Computed values

Within DFT-PBEsol, La2AlInGeSi in Imm2 (+1.5% strain along the [100] axis, no transverse cell relaxation) is found to have an average nearest-neighbor distance ⟨dNN⟩ of 2.728 Å, a distance from aluminum to the closest atom in its first coordination shell of 2.446 Å and a longest Al bond length in the first coordination shell of 2.453 Å.
Cd3HgTe4 in Pm was studied in B3LYP, where its calculated bandgap energy equals 1.22 eV. Experiment gives Cd0.75Hg0.25Te (alloy, F-43m) an optical gap of 1.15 eV (film, electrodeposited as x = 0.72, annealed at 300 C with Hg loss, optical absorption).
Within DFT-PBE, Fe2CoNiB4 in Pm is found to have a net spin moment of 0.16 Bohr magnetons per atom.
WO3 in Cmcm was studied in DFT (LDA), where its hole eff. mass (directional harmonic avg.) equals 1.786 mₑ.
Within DFT (r2SCAN), a sheet of CdS is found to have an E_vac − E_CBM of 4.22 eV.
Ni3V2Sb4 in P63/mmc was studied in DFT-PBE, where its net spin moment equals 0.00 Bohr magnetons per atom.
Within DFT (LDA), SbNbBi2I2 in P-6m2 is found to have a calculated bandgap energy of 0.00 eV.
Within CHGNet 0.3.0 (machine-learned potential), Fe6SnAs in P-6m2 (-1% biaxial strain in the (0001) plane) is found to have a cell volume per atom of 12.9 Å³/atom.
Li2H2OS in Pm was studied in PBE+U, where its calculated bandgap energy equals 3.17 eV.
Within DFT (r2SCAN), Au2Pb in Fd-3m (+2% biaxial strain in the (001) plane, other dimensions held) (remark: without LO-TO splitting) is found to have an ω_max(Γ) of 156 cm⁻¹.
Sn2Si3Ge5 in I-4m2 was studied in DFT-PBEsol, where its softest optical mode frequency at q = 0 (negative if unstable) equals 40.32 cm⁻¹.
Within rVV10, Bi5SbSe3Te3 in P3m1 is found to have a B0 of 37 GPa.
Cd2AsBr in R3m (at the lattice parameters of Cd2AsI) was studied in PBE+D3(BJ) (remark: without LO-TO splitting), where its ω_max(Γ) equals 202 cm⁻¹.
CsCl-type TiRu (at 4.5 GPa) was studied in PET-OMat-S (machine-learned potential), where its cell volume per atom equals 14.3 Å³/atom. In the lab, TiRu (Pm-3m) at ambient pressure shows a volume of 14.47 Å³/atom (diffraction).
matlockite-type BaFBr in P4/nmm was studied in HSE06@PBE, where its calculated bandgap energy equals 5.99 eV. In experiments on it, the optical gap is 7.6 eV (excitation spectrum threshold).
Within PET-OMat-S (machine-learned potential), Cs5Cd2As3 in I4/mmm is found to have a Voigt–Reuss–Hill shear modulus of 7.66 GPa, a modulus of elasticity (Hill average) of 20.08 GPa, an elastic modulus C11 of 23.49 GPa, an elastic modulus C12 of 17.26 GPa, an elastic modulus C13 of 11.07 GPa and an elastic modulus C33 of 33.51 GPa.
Within DFT-PBEsol, RuCo2Cu in C2/m (+2.4% [010] uniaxial strain) (remark: not the ground state) is found to have a net spin moment of 0.62 Bohr magnetons per atom.
Within hybrid DFT (HSE06), YSc2AlN4 in I4/mmm is found to have a calculated lowest direct bandgap of 1.369 eV.
antifluorite Mg2Sn in Fm-3m was studied in DFT-PBEsol, where its B0 equals 45 GPa. In the lab, Mg2Sn (Fm-3m) shows a bulk modulus of 41 GPa.
ZnCo3C in Pm-3m was studied in DFT-PBE, where its net spin moment equals 0.22 Bohr magnetons per atom.
antiferroelectric orthorhombic PbHfO3 (-1% [010] uniaxial strain) was studied in CHGNet 0.3.0 (machine-learned potential), where its cell volume per atom equals 14.3 Å³/atom. When unstrained PbHfO3 (Pbam) is measured, the volume is 14.10 Å³/atom (100 K, diffraction).
Within DFT-PBEsol, Ca2NH in P-3m1 (-2% [0001] uniaxial strain) is found to have a cell length a of 3.467 Å, a length of lattice vector c of 5.955 Å, a mass density of 2.550 g cm⁻³, an average nearest-neighbor distance ⟨dNN⟩ of 2.434 Å, a distance from calcium to the closest atom in its first coordination shell of 2.367 Å and a longest Ca bond length in the first coordination shell of 2.635 Å.
Ba2Ta2O7 in Fd-3m was studied in MACE-MPA-0+D3(BJ) (machine-learned potential), where its cell volume per atom equals 15.2 Å³/atom.
Within DFT (r2SCAN), a sheet of WSTe (remark: doubtful) is found to have an E_vac − E_CBM of 4.48 eV.
Li2PbWO6 in P4/m was studied in DFT-PBEsol, where its formation energy equals -1.68 eV/atom.
CdHgTe2 in Cm (Cm order with 39% unlike pairs) was studied in MACE-MPA-0 (machine-learned potential), where its formation energy equals -0.34 eV/atom.
Within DFT-PBE, PbSnSTe in R3m (+1.2% biaxial strain in the (0001) plane) is found to have a calculated lowest direct bandgap of 0.266 eV.
Within DFT-PBEsol, Sr3Ir2S7 in C2/m is found to have a cell length a of 6.307 Å, a unit cell dimension b of 6.368 Å, a length of lattice vector c of 12.81 Å, a mass density of 5.786 g cm⁻³, an average nearest-neighbor distance ⟨dNN⟩ of 2.515 Å and a β (conventional cell) of 103.5 °.
Within PET-MAD-S 1.6 (machine-learned potential), LiInPtSn in F-43m is found to have a softest optical mode frequency at q = 0 (negative if unstable) of 88.45 cm⁻¹.
HgClI in P-4m2 ([100]–[001] shear strain: +4.5%) was studied in GW (G₀W₀@PBE), where its calculated lowest direct bandgap equals 1.492 eV.
Ta3Nb2VN6 in P3 (+2.4% (0001) biaxial strain) was studied in DFT-PBE, where its cell volume per atom equals 11.6 Å³/atom.
Within DFT-PBE, Ni5AgSn2 in Amm2 (remark: doubtful: it includes the strain energy of another functional's geometry) is found to have a formation energy of -0.05 eV/atom.